Calculated properties

GaAlAs2 (space group P3m1), -1% biaxial strain in the (0001) plane by AM05 -> energy relative to the unstrained cell 2.519 meV/atom, mean in-plane stress, positive in tension -1.691 GPa
B2 LuAu (space group Pm-3m, #221), (001) in-plane biaxial strain of +1% by LAK -> volume 22.4 Å³/atom [observed: unstrained LuAu (Pm-3m): volume = 21.35 Å³/atom (diffraction)]
hexagonal CsSr<sub>2</sub>AsI<sub>2</sub> (space group P-6m2, #187) by DFT-PBEsol -> density 4.459 g/cm³, mean distance to the nearest neighbour 3.346 Å, lattice constant a 4.540 Å, lattice constant c 13.29 Å, mean distance from the Cs site to its 6 nearest neighbours 3.709 Å
rhombohedral Sc<sub>2</sub>InAlO<sub>6</sub> (space group R3, #146) by SevenNet-0 (machine-learned potential) -> formation energy -2.90 eV/atom
orthorhombic CaTi<sub>2</sub>O<sub>5</sub> (space group Pmmn, #59) by PBE+rVV10L -> computed smallest direct gap 2.986 eV
cubic Mg<sub>4</sub>TiN<sub>4</sub> (space group P-43m, #215) by PET-OMAD-S (machine-learned potential) -> formation energy -0.68 eV/atom
trigonal ordered Ga<sub>0.5</sub>Al<sub>0.5</sub>Sb (space group P3m1, #156), uniaxial strain ∥ [11-20]: +1.5%, transverse dimensions constant by DFT-PBEsol -> mean distance to the nearest neighbour 2.664 Å, shortest distance from Al to its first shell of neighbours 2.666 Å, longest distance from Al to its first shell of neighbours 2.689 Å
rhombohedral BiMn<sub>2</sub>SbO<sub>6</sub> (space group R3, #146), antiferromagnetic order between adjacent (0001) planes by SCAN -> largest spin moment on one atom 4.272 μB
rhombohedral PbCdSe<sub>2</sub> (space group R3m, #160), pressure: 1 GPa by DFT-PBEsol -> volume 32.1 Å³/atom
orthorhombic AuAlTi<sub>2</sub>O<sub>6</sub> (space group Pmm2, #25) by DFT-PBE -> electron effective mass 3.06 m_e
hexagonal SnZnS<sub>2</sub> (space group P-6m2, #187) by DFT (LDA) -> computed band gap 0.27 eV
tetragonal CrN (space group I4/mmm, #139), uniaxially strained by -2.4% along [110] by DFT-PBE -> computed band gap 0.00 eV
cubic ZrO<sub>2</sub> (space group Fm-3m, #225), pressure: 2.5 GPa by DFT-PBE -> lattice constant a 5.101 Å, density 6.168 g/cm³, mean distance to the nearest neighbour 2.209 Å, shortest distance from O to its first shell of neighbours 2.209 Å, longest distance from O to its first shell of neighbours 2.209 Å, change in volume -1.031 % [observed: ZrO2 (cubic fluorite, Fm-3m) at ambient pressure: a = 5.12 Å; ZrO2 (cubic, Fm-3m) at ambient pressure: density = 5.89 g/cm³ (single crystal)]
rhombohedral ordered Sn<sub>0.125</sub>Si<sub>0.875</sub> (space group R3m, #160), constrained to the GeSi<sub>7</sub> lattice by DFT-PBE -> density of states within about 0.2 eV of the Fermi level 0.089 states/eV per atom
AlB2-type ScB<sub>2</sub> by DFT-r2SCAN -> volume 10.1 Å³/atom [observed: volume = 10.08 Å³/atom (diffraction)]
monoclinic ordered Ge<sub>0.5</sub>Si<sub>0.5</sub>O<sub>2</sub> (space group P2, #3), uniaxially strained by -1% along [001] by DFT-PBEsol -> computed band gap 4.23 eV
monoclinic ordered Hf<sub>0.25</sub>Ti<sub>0.75</sub>Si (space group Pm, #6) by DFT-PBEsol -> formation energy -0.85 eV/atom
Lu2Si3O9 (space group P63/mcm) by DFT (LDA) -> formation energy -3.43 eV/atom
Ge4PbC3 (space group P3m1), on the lattice of Ge4SnC3 by DFT-PBE -> mean distance to the nearest neighbour 1.985 Å, mean distance from the Pb site to its 3 nearest neighbours 2.240 Å
monoclinic B<sub>2</sub>NAs (space group C2/m, #12), (001) in-plane biaxial strain of -1% by DFT-r2SCAN -> density of states within about 0.2 eV of the Fermi level 0.122 states/eV per atom
tetragonal ordered Cd<sub>0.5</sub>Hg<sub>0.5</sub>Se (space group P-4m2, #115) by DFT-PBE -> lattice constant a 4.415 Å, lattice constant c 6.223 Å, density 6.446 g/cm³, mean distance to the nearest neighbour 2.695 Å
hexagonal WMo<sub>3</sub>S<sub>6</sub>Se<sub>2</sub> (space group P-6m2, #187), uniaxially strained by +1.5% along [11-20] by PBE+D3(BJ) -> volume 18.0 Å³/atom
monoclinic In<sub>5</sub>GaSb<sub>6</sub> (space group C2/m, #12), pressure: 2 GPa by DFT-r2SCAN -> volume 26.6 Å³/atom
orthorhombic ErCr<sub>2</sub>Fe<sub>10</sub> (space group Immm, #71) by DFT-PBE -> volume 12.5 Å³/atom
orthorhombic YSc<sub>2</sub>N<sub>3</sub> (space group Cmcm, #63) by DFT-r2SCAN -> bulk modulus 192 GPa
Hf3WCN3 (space group P4mm) by DFT-r2SCAN -> computed band gap 0.00 eV
tetragonal FeCo<sub>6</sub>Pt<sub>7</sub> (space group P4/mmm, #123), (001) in-plane biaxial strain of -1% by DFT-PBE -> magnetic moment 1.21 μB/atom
monoclinic TiPtTe<sub>4</sub> (space group P2/m, #10) by PBE+D3(BJ) -> volume 25.5 Å³/atom
orthorhombic GaAl<sub>2</sub>As<sub>3</sub> (space group Cmcm, #63), pressure: 6 GPa by DFT-PBEsol -> density of states within about 0.4 eV of the Fermi level 0.379 states/eV per atom
monoclinic In<sub>2</sub>Al<sub>5</sub>P<sub>2</sub>Sb<sub>5</sub> (space group Cm, #8) by PET-OMat-S (machine-learned potential) -> volume 28.7 Å³/atom
monoclinic Sn<sub>4</sub>S<sub>4</sub>Se<sub>3</sub>Te (space group Pm, #6) by r2SCAN+rVV10 -> volume 25.6 Å³/atom
orthorhombic SrCoSO (space group Cmcm, #63) by MACE-MPA-0 (machine-learned potential) (remark: not the ground state) -> lowest optical phonon at the zone centre (negative if imaginary) 20.85 cm⁻¹